Simulation summary

At the r2SCAN+rVV10 level, Sb2O2ICl in Cm shows a volume of 22.8 Å³/atom.
At the DFT (r2SCAN) level, Nb$_{3}$Re$_{3}$Si$_{2}$B in #189 shows a calculated band gap of 0.00 eV.
According to hybrid DFT (HSE06), KCuZrSe3 in Cmmm has a calculated band gap of 0.93 eV. Experimentally, KCuZrSe3 (Cmcm) has a band gap of 0.9 eV (powder, diffuse reflectance).
At the a calculation of effective masses (r2SCAN on HSE06's structure, without spin-orbit coupling) level, CuZn4PS3 in P3m1 (remark: or more) shows a hole mass in the heaviest direction of 50 mₑ.
At the DFT (r2SCAN) level, NaGeAs in #186 shows a density of 4.03 g/cm³, an energy above competing phases of 5 meV/atom and a cohesive energy of 2.96 eV/atom.
At the DFT (r2SCAN) level, YPt2Al in Fm-3m shows a calculated band gap of 0.00 eV.
At the hybrid DFT (HSE06) level, SnP$_{2}$O$_{7}$ in #148 shows a calculated band gap of 6.36 eV.
At the DFT (PBE) level, Na$_{8}$OF$_{3}$ in #166 shows a net moment of 0.00 μB/atom.
At the DFT (r2SCAN) level, LiMgAlH6 in P321 (temperature: 300) shows a lattice thermal conductivity along c at 300 K by the Boltzmann equation in r2SCAN of 11.61 W/(m K).
At the DFT (r2SCAN) level, PtCuSn2 in P-3m1 shows a density of 10.56 g/cm³, an energy above competing phases of 7 meV/atom, a cohesive energy of 4.35 eV/atom and a states at Fermi level of 0.34 per eV per atom.
At the DFT (r2SCAN) level, A15 Nb$_{3}$Sn in #223 shows a logarithmic mean energy of the phonons that couple in r2SCAN of 13.1 meV, a London penetration depth without defects in r2SCAN of 95 nm, a coherence length without defects in r2SCAN of 4 nm, a spread of the superconducting gap over the Fermi surface in r2SCAN of 39 % and a product of λ and the phonons' mean square energy in r2SCAN of 476 meV².
According to HSE06 with spin-orbit coupling where it matters, rock salt ZnO in #225 has a mean electron mass of 0.23 m_e. Measurements on ZnO (P63mc) find an electron mass of 0.3 m_e.
According to DFT (r2SCAN), Er$_{7}$Ni$_{2}$Te$_{2}$ in #44 (remark: 4f levels left out) has a calculated band gap of 0.00 eV.
At the r2SCAN+rVV10 level, Td-MoTe$_{2}$ shows an energy of formation of -0.29 eV/atom. In the lab, MoTe2 (P21/m) shows a formation enthalpy of -84 kJ/mol, or -0.2902 eV/atom (powder, 298.15 K, quoted from O'Hare and Hope).
At the DFT (PBEsol) level, cubic antiperovskite Ba$_{3}$BiN shows a density of 6.44 g/cm³ and a states at Fermi level of 0.09 per eV per atom.
At the r2SCAN+rVV10 level, Ba$_{2}$Bi$_{2}$Sb in #71 shows a volume of 37.6 Å³/atom.
According to DFT (r2SCAN), Sr3GaSb3 in C2/m has a density of 4.83 g/cm³, an energy above competing phases of 38 meV/atom and a cohesive energy of 3.30 eV/atom. When Sr3GaSb3 (P21/c) is measured, the density is 4.92 g/cm³ (theoretical density from unit cell).
According to DFT (r2SCAN), TiMoBAs in #164 has a calculated band gap of 0.00 eV.
According to DFT (r2SCAN), Mg3Co2Ge3 in Cmcm has a volume of 16.0 Å³/atom.
At the DFT (PBEsol) level, In$_{2}$TeSe$_{2}$ in #109 shows a net moment of 0.00 μB/atom.
According to a learned potential, at 300 K with vibrations, on a structure that the potential relaxed and DFT didn't, NaSc4P4 in P4/nmm has a volume at 300 K with vibrations by a learned potential of 21.12 Å³ per atom.
At the r2SCAN+rVV10, from the optical spectrum level, TiOF in #123 shows a plasma energy of the free electrons of 4.92 eV.
According to a calculation of effective masses (r2SCAN on HSE06's structure, without spin-orbit coupling), CaThN$_{2}$ in #166 has a mean hole mass of 2.05 mₑ, a density-of-states mass of the electrons of 1.23 mₑ, an electron mass in the lightest direction of 0.44 mₑ, an electron mass in the heaviest direction of 0.52 mₑ, an electrons' distance to the next band at their edge of 2.94 eV and a density-of-states mass of the holes of 8.68 mₑ.
According to DFT (r2SCAN), AlNbN$_{2}$ in #194 has a net moment of 0.00 μB/atom.
According to derived from perturbation theory for the dielectric response (r2SCAN), GaSe in P-6m2 has a birefringence within the layers of 0.000.
According to DFT (r2SCAN), SrPd$_{2}$H$_{2}$ in #191 has a volume of 14.2 Å³/atom.
At the r2SCAN+D4 level, gamma-CuBr in #216 shows a volume of 22.3 Å³/atom. When CuBr (F-43m) is measured, the volume is 23.03 Å³/atom (diffraction).
According to r2SCAN+rVV10, Li$_{2}$HgBr$_{4}$ in #31 has a hydrostatic piezoelectric coefficient of 2.9 pC/N, a least principal strain coefficient in a field along the polar axis of -20.1 pC/N, a largest piezoelectric shear coefficient of 46.7 pC/N and a largest coupling of a shear thickness vibration of 14.0 %.
At the a learned potential, quasi-harmonic to first order, on a structure that the potential relaxed and DFT didn't level, Zr$_{5}$Ir$_{3}$H in #193 shows a thermal expansion along c at 300 K by a learned potential of 13.1 10⁻⁶/K.
According to DFT-LDA, Zr$_{4}$PSI$_{4}$ in #10 has an energy of formation of -1.28 eV/atom.
At the r2SCAN+rVV10 level, SbSeI in #62 shows a volume of 33.9 Å³/atom. Experiment gives it a volume of 31.15 Å³/atom (diffraction).
At the Boltzmann equation in r2SCAN level, Lu$_{2}$UO$_{6}$ in #71 shows a mean lattice thermal conductivity at 300 K by the Boltzmann equation in r2SCAN of 8.24 W/(m K).